crystal	symmetry	case	measured	functional	result
lithium fluoride	-	+1% axial strain in the [001] direction	unstrained LiF (Fm-3m): volume 8.17 Å³/atom (diffraction)	r²SCAN	average volume per atom 8.0 Å^3/atom
rock salt strontium oxide	Fm-3m	-	band gap 6.0 eV (NaCl type, approximate)	MS2	calculated bandgap 3.58 eV
Sr3CaZn2N4	Amm2	-	-	GGA-PBEsol	average volume per atom 18.0 Å^3/atom
TaVC2	R3m	-	-	GGA-PBEsol	average volume per atom 12.4 Å^3/atom